Calculated properties

A 2D form of BAs in P-6m2, hexagonal (4 ML) was studied in rev-vdW-DF2, where its ⟨dNN⟩ equals 1.956 Å, its thickness between the outermost atoms equals 11.11 Å and its mean spacing of neighbouring layers equals 3.687 Å.

A neutral arsenic antisite on the cadmium site in ordered CdAs0.5P1.5 in C2, monoclinic (24-atom host supercell, chemical potentials taken from the elemental phases) was studied in r2SCAN meta-GGA (remark: doubtful: it includes the strain energy of another functional's geometry), where its formation enthalpy equals 2.19 eV.

A neutral copper self-interstitial in ThCu2Si2 in I4/mmm, tetragonal (25-atom host supercell) was studied in DFT (PBEsol), where its N(E) within ~0.4 eV of EF equals 0.331 states/eV per atom.

Within EAM (force field), Ni3FePd5Co3 in P31m, trigonal is found to have an average volume per atom of 12.9 Å3/atom.

Within DFT (PBEsol), cadmium on the lithium site in LiF in Fm-3m, cubic (site fraction 1/16) is found to have a cell spin magnetic moment of 0.971 μ_B and a maximum local spin moment of 0.153 μ_B.

Zinc on the boron site in a sheet of AlBN2 (site fraction 1/8) was studied in DFT-LDA, where its WF equals 5.67 eV.

Within r2SCAN meta-GGA, a 2D form of ordered Hf0.5Zr0.5PI0.25Cl0.75 (remark: doubtful: it includes the strain energy of another functional's geometry) is found to have a formation energy of -1.25 eV atom⁻¹.

Within r2SCAN meta-GGA, ordered Si3.5Ge0.5C3 in Cm, monoclinic is found to have a formation energy of -0.11 eV atom⁻¹.

SnGeSi4O12 in C2 was studied in DFT (PBE), where its mh* (harmonic average over directions) equals 3.365 m0.

Within DFT (PBE), a (010) film of Ga (about 12 Å thick, with Hg for the outermost Ga) is found to have a ⟨dNN⟩ of 2.794 Å, a thickness between the outermost atoms of 10.87 Å and a nearest-neighbor distance between a substituted site and the rest of the film of 3.084 Å.

Within SCAN, SnGeSb4Te8 in P2/m is found to have a calculated energy gap of 0.00 eV.

A 2D form of SnZnTeSe in R3m, rhombohedral (2 ML) was studied in rev-vdW-DF2, where its calculated energy gap equals 0.00 eV.

GeLu2TiO6 in R3, rhombohedral was studied in optB88-vdW, where its calculated energy gap equals 2.13 eV.

Carbon on the nitrogen site (next to 5 Ta and 1 W) in Ta3W2Cr3N4 in P4mm, tetragonal (doped with 25% carbon) was studied in DFT (PBE), where its N(E) within ~0.4 eV of EF equals 0.402 states/eV per atom.

a (110)-oriented bcc Fe surface (thickness t = 10.0 Å) was studied in MEAM (force field), where its surface formation energy equals 2.35 J/m^2. In experiments on Fe (Im-3m), the mean surface energy is 1.95 J/m².

A neutral aluminum self-interstitial in ordered In0.5Al0.5P0.5As0.5 in Pm, monoclinic (24-atom host supercell) was studied in r2SCAN meta-GGA, where its greatest distance moved by any host atom equals 0.144 Å.

Within rev-vdW-DF2, MnNiP2S6 in C2 is found to have a maximum local spin moment of 4.227 μ_B.

a (100)-oriented VWN2 surface in Imm2, orthorhombic (thickness t = 5.6 Å) was studied in DFT (PBEsol), where its WF equals 4.50 eV.

a (10-10)-oriented hcp Cd surface (thickness t = 5.1 Å) was studied in DFT (PBEsol), where its calculated energy gap equals 0.00 eV. In experiments on bulk Cd (P63/mmc), the band gap is 0 eV (a metal, no gap).

Within PBE+D3(BJ), a 2D form of HfSSe in C2/m, monoclinic (1L) is found to have an ionization potential of 5.78 eV.

MgZnCdHgSe4 in Pm was studied in DFT (PBE), where its average volume per atom equals 27.6 Å3/atom.

Within PET-OMat-S (machine-learned potential), ordered In0.5Ga0.5Sb0.25P0.75 in Cmm2, orthorhombic is found to have a bulk modulus B0 of 57 GPa.

Within r2SCAN meta-GGA, Ga3AsSbP in Cm, monoclinic is found to have a mh* (harmonic average over directions) of 0.146 m0.

Within PET-OMat-S (machine-learned potential), RuFe2Ni in P4/mmm, tetragonal is found to have a bulk modulus B0 of 163 GPa.

TiSnSe in P3m1, trigonal was studied in DFT (PBEsol), where its length of lattice vector a equals 3.342 Å, its c-axis lattice parameter equals 6.304 Å, its ρ equals 6.687 g/cm^3, its ⟨dNN⟩ equals 2.626 Å and its shortest nearest-neighbor distance equals 2.490 Å.

ordered HfGe0.5Si1.5N4 in Pm, monoclinic was studied in DFT (PBEsol) (remark: doubtful), where its mh* (harmonic average over directions) equals 1.532 m0.

Within DFT (PBE), zinc on the lithium site in Li2IrReO6 in R-3, rhombohedral (doped with 25% zinc) is found to have a length of lattice vector a of 5.169 Å, a c-axis lattice parameter of 13.41 Å, an average distance from the impurity site to the 3 nearest atoms of 1.933 Å and a volume change per atom of 1.981 %.

K4CdP2 in R-3m, rhombohedral was studied in PET-OMat-S (machine-learned potential), where its bulk modulus B0 equals 16 GPa.

Within PET-OMat-S (machine-learned potential), Sc2InAlN4 in R-3m is found to have an average volume per atom of 11.1 Å3/atom.

Within DFT (PBEsol), Sc2GeSiO7 in Cm, monoclinic is found to have a ρ of 3.824 g/cm^3, a ⟨dNN⟩ of 1.753 Å, a lattice parameter b of 8.613 Å, a c-axis lattice parameter of 4.823 Å, an interaxial angle β in the conventional cell of 102.4 degrees and a mean Sc–neighbor distance (6 nearest neighbors) of 2.120 Å.

Within PBE+D3(BJ), a 2D form of Cr2MoS6 in C2/m, monoclinic (2 ML) is found to have a cleaving energy of 0.58 J/m^2.

Within r2SCAN meta-GGA, a (11-20)-oriented NaBiF4 surface in R-3m, rhombohedral (thickness t = 6.0 Å) is found to have an E_vac − E_CBM of 2.26 eV.